Simulation summary

Calculations on Al4GaInP6 (No. 156) with PET-MAD-S 1.6 (machine-learned potential) (remark: without LO-TO splitting) yield a highest phonon wavenumber at q = 0 (without LO–TO splitting) of 473 cm⁻¹.

With hybrid DFT (HSE06), we obtain for LaAlCl6 (Fm-3m) (remark: without LO-TO splitting) a highest phonon wavenumber at q = 0 (without LO–TO splitting) of 354 cm⁻¹.

Calculations on BrCd2ClCs2F4 (No. 107) with r2SCAN+D4 (remark: without LO-TO splitting) yield a highest phonon wavenumber at q = 0 (without LO–TO splitting) of 422 cm⁻¹.

With DFT (r2SCAN), we obtain for Al3N2P (No. 44) (-1.6% equibiaxial strain in (001)) (remark: without LO-TO splitting) a highest phonon wavenumber at q = 0 (without LO–TO splitting) of 671 cm⁻¹.

Calculations on CdPbSr2Te4 (No. 10) with PET-OMAD-S (machine-learned potential) (remark: without LO-TO splitting) yield a highest phonon wavenumber at q = 0 (without LO–TO splitting) of 137 cm⁻¹.

Calculations on HfNb (No. 227) with BEEF-vdW (remark: without LO-TO splitting) yield a highest phonon wavenumber at q = 0 (without LO–TO splitting) of 161 cm⁻¹.

Calculations on 3R-CuLaO2 (-1.2% equibiaxial strain in (0001)) with rev-vdW-DF2 (remark: without LO-TO splitting) yield a highest phonon wavenumber at q = 0 (without LO–TO splitting) of 628 cm⁻¹. Measurements on unstrained CuLaO2 (3-layer polytype, R-3m) find a highest zone-centre phonon of 652 cm⁻¹ (powder, Raman).

Calculations on Cs2Cd2SnTe4 (C2/m) (-1% uniaxial strain along [100]) with DFT (r2SCAN) (remark: without LO-TO splitting) yield a highest phonon wavenumber at q = 0 (without LO–TO splitting) of 160 cm⁻¹.

With DFT (PBEsol), we obtain for IrMgMnZr (No. 216) (remark: without LO-TO splitting) a highest phonon wavenumber at q = 0 (without LO–TO splitting) of 301 cm⁻¹.

With DFT (PBEsol), we obtain for Se2TeZn3 (No. 44) (+1.5% equibiaxial strain in (001)) (remark: without LO-TO splitting) a highest phonon wavenumber at q = 0 (without LO–TO splitting) of 214 cm⁻¹.

Calculations on LaGaSiN (P4/nmm) with hybrid DFT (HSE06) (remark: without LO-TO splitting) yield a highest phonon wavenumber at q = 0 (without LO–TO splitting) of 832 cm⁻¹.

Calculations on Rb2K2SeS (Pmn21) (+1% biaxial strain in the (010) plane, other dimensions held) with DFT (PBEsol) (remark: without LO-TO splitting) yield a highest phonon wavenumber at q = 0 (without LO–TO splitting) of 179 cm⁻¹.